DFT results

We ran LDA on Zr2Fe in I4/mcm and found that its D(E) averaged from about 0.2 eV below to about 0.2 eV above EF is 1.008 states/eV per atom.

When rhombohedral GeSi4C5 in No. 160 (at a pressure of 0.5 GPa) is calculated with r²SCAN, the D(E) averaged from about 0.2 eV below to about 0.2 eV above EF is 0.156 states/eV per atom.

We ran GGA-PBEsol on orthorhombic TaAl2 in No. 65 and found that its D(E) averaged from about 0.2 eV below to about 0.2 eV above EF is 0.453 states/eV per atom, its modulus of rigidity (Hill average) is 82.01 GPa and its Young's modulus (Voigt–Reuss–Hill average) is 207.0 GPa.

We ran rev-vdW-DF2 on hexagonal WReS2Te2 in No. 187 and found that its D(E) averaged from about 0.2 eV below to about 0.2 eV above EF is 0.413 states/eV per atom.

We ran GGA-PBEsol on cubic InAlO3 in No. 221 and found that its D(E) averaged from about 0.2 eV below to about 0.2 eV above EF is 0.249 states/eV per atom, its modulus of rigidity (Hill average) is 89.59 GPa, its Young's modulus (Voigt–Reuss–Hill average) is 233.3 GPa, its C11 is 300.1 GPa, its C12 is 144.5 GPa and its C44 is 98.42 GPa.

We ran GGA-PBEsol on orthorhombic InAlNAs in No. 25 and found that its D(E) averaged from about 0.2 eV below to about 0.2 eV above EF is 0.226 states/eV per atom and its mean Fermi speed is 7.284 10⁵ m/s.

When WC-type WN ((0001) plane strained biaxially by +3%) is calculated with r²SCAN (remark: doubtful: the k-mesh, or the interpolation on it, may be too coarse), the D(E) averaged from about 0.2 eV below to about 0.2 eV above EF is 0.504 states/eV per atom.

When VW2N3 in R32 is calculated with AM05, the D(E) averaged from about 0.2 eV below to about 0.2 eV above EF is 0.540 states/eV per atom.

When WNb2C3 in P-3m1 (+1% biaxial strain in the (0001) plane) is calculated with GGA-PBEsol, the D(E) averaged from about 0.2 eV below to about 0.2 eV above EF is 0.410 states/eV per atom.

When rhombohedral ScNb in No. 166 is calculated with LDA, the D(E) averaged from about 0.2 eV below to about 0.2 eV above EF is 1.347 states/eV per atom and the mean Fermi speed is 3.963 10⁵ m/s.

When monoclinic Ni4Si3Ge in No. 6 ((010) plane strained biaxially by -0.75%) is calculated with RPBE, the D(E) averaged from about 0.2 eV below to about 0.2 eV above EF is 0.288 states/eV per atom.

We ran LAK on orthorhombic Nb3CN2 in No. 71 and found that its D(E) averaged from about 0.2 eV below to about 0.2 eV above EF is 0.410 states/eV per atom.

We ran GGA-PBEsol on Co7Cu in C2/m (+0.5% uniaxial strain along [001]) and found that its D(E) averaged from about 0.2 eV below to about 0.2 eV above EF is 1.079 states/eV per atom, its spin polarization P close to the Fermi level is -71.76 %, its largest local spin magnetic moment μ_spin is 1.670 μ_B, its strain-induced change in total energy is 0.086 meV per atom and its σ (uniaxial, tension positive) is 0.847 GPa.

We ran r2SCAN+D3(BJ) on hexagonal SbIn2Bi3 in No. 187 (remark: doubtful) and found that its D(E) averaged from about 0.2 eV below to about 0.2 eV above EF is 0.561 states/eV per atom.

When tetragonal Ni2InSn in No. 99 (at a pressure of 4 GPa) is calculated with LDA, the D(E) averaged from about 0.2 eV below to about 0.2 eV above EF is 0.382 states/eV per atom and the mean Fermi speed is 6.086 10⁵ m/s.

When rhombohedral CoCu in No. 166 is calculated with rSCAN, the D(E) averaged from about 0.2 eV below to about 0.2 eV above EF is 0.533 states/eV per atom, the mean Fermi speed is 5.276 10⁵ m/s, the spin polarization P close to the Fermi level is -48.70 % and the largest local spin magnetic moment μ_spin is 1.889 μ_B.

When monoclinic ZrW2TiSi4 in No. 6 is calculated with WC, the D(E) averaged from about 0.2 eV below to about 0.2 eV above EF is 0.640 states/eV per atom.

We ran LDA on HfSnTe4 in P-3m1 and found that its D(E) averaged from about 0.2 eV below to about 0.2 eV above EF is 0.363 states/eV per atom.

When rock-salt SnSb in Fm-3m is calculated with GGA-PBEsol, the D(E) averaged from about 0.2 eV below to about 0.2 eV above EF is 0.446 states/eV per atom and the mean Fermi speed is 13.61 10⁵ m/s.

We ran LDA on trigonal TaVN2 in No. 156 ((0001) plane strained biaxially by -1%) and found that its D(E) averaged from about 0.2 eV below to about 0.2 eV above EF is 0.416 states/eV per atom and its mean Fermi speed is 2.479 10⁵ m/s.

We ran GGA-PBEsol on tetragonal Sr2HfNbO6 in No. 123 and found that its D(E) averaged from about 0.2 eV below to about 0.2 eV above EF is 0.214 states/eV per atom.

We ran GGA-PBEsol on cubic AlW3 in No. 225 and found that its D(E) averaged from about 0.2 eV below to about 0.2 eV above EF is 0.819 states/eV per atom and its mean Fermi speed is 4.709 10⁵ m/s.

We ran PBE+rVV10L on hexagonal VTaSe4 in No. 187 ((0001) plane strained biaxially by +0.8%) and found that its D(E) averaged from about 0.2 eV below to about 0.2 eV above EF is 0.646 states/eV per atom, its spin polarization P close to the Fermi level is -25.11 % and its largest local spin magnetic moment μ_spin is 0.874 μ_B.

We ran GGA-PBE on cubic V6GeSi in No. 200 (+2.4% axial strain in the [001] direction) and found that its D(E) averaged from about 0.2 eV below to about 0.2 eV above EF is 1.366 states/eV per atom, its strain-induced change in total energy is 3.505 meV per atom and its σ (uniaxial, tension positive) is 4.426 GPa.

We ran rVV10 on hexagonal CrNbS4 in No. 187 (remark: doubtful) and found that its D(E) averaged from about 0.2 eV below to about 0.2 eV above EF is 0.496 states/eV per atom.

We ran MS2 on MnP-type NiSi in Pnma (-1% uniaxial strain along [010]) and found that its D(E) averaged from about 0.2 eV below to about 0.2 eV above EF is 0.251 states/eV per atom.

When tetragonal LaRu2P2 in No. 139 ((110) plane strained biaxially by -2.4%) is calculated with GGA-PBE, the D(E) averaged from about 0.2 eV below to about 0.2 eV above EF is 0.513 states/eV per atom, the strain-induced change in total energy is 18.51 meV per atom and the average in-plane normal stress (+ tensile, − compressive) is -7.018 GPa.

When BiPb2TaO6 in P4/mmm (at 12 GPa) is calculated with GGA-PBE, the D(E) averaged from about 0.2 eV below to about 0.2 eV above EF is 0.212 states/eV per atom.

When Cu3Au-type Ni3Pt is calculated with GGA-PBEsol, the D(E) averaged from about 0.2 eV below to about 0.2 eV above EF is 1.581 states/eV per atom, the spin polarization P close to the Fermi level is -67.81 %, the modulus of rigidity (Hill average) is 104.6 GPa, the Young's modulus (Voigt–Reuss–Hill average) is 273.3 GPa, the C11 is 323.5 GPa and the C12 is 192.0 GPa.

We ran GGA-PBEsol on orthorhombic SiSn in No. 38 and found that its D(E) averaged from about 0.2 eV below to about 0.2 eV above EF is 0.400 states/eV per atom.

When SnGe in F-43m is calculated with GGA-PBEsol (remark: doubtful), the D(E) averaged from about 0.2 eV below to about 0.2 eV above EF is 0.063 states/eV per atom.

When MgDy (Pm-3m) is measured, the ordered moment is 6 μB (powder, for Dy, neutron diffraction). We ran GGA-PBEsol on B2 MgDy and found that its D(E) averaged from about 0.2 eV below to about 0.2 eV above EF is 8.595 states/eV per atom, its mean Fermi speed is 0.425 10⁵ m/s, its spin polarization P close to the Fermi level is -85.78 % and its largest local spin magnetic moment μ_spin is 4.636 μ_B.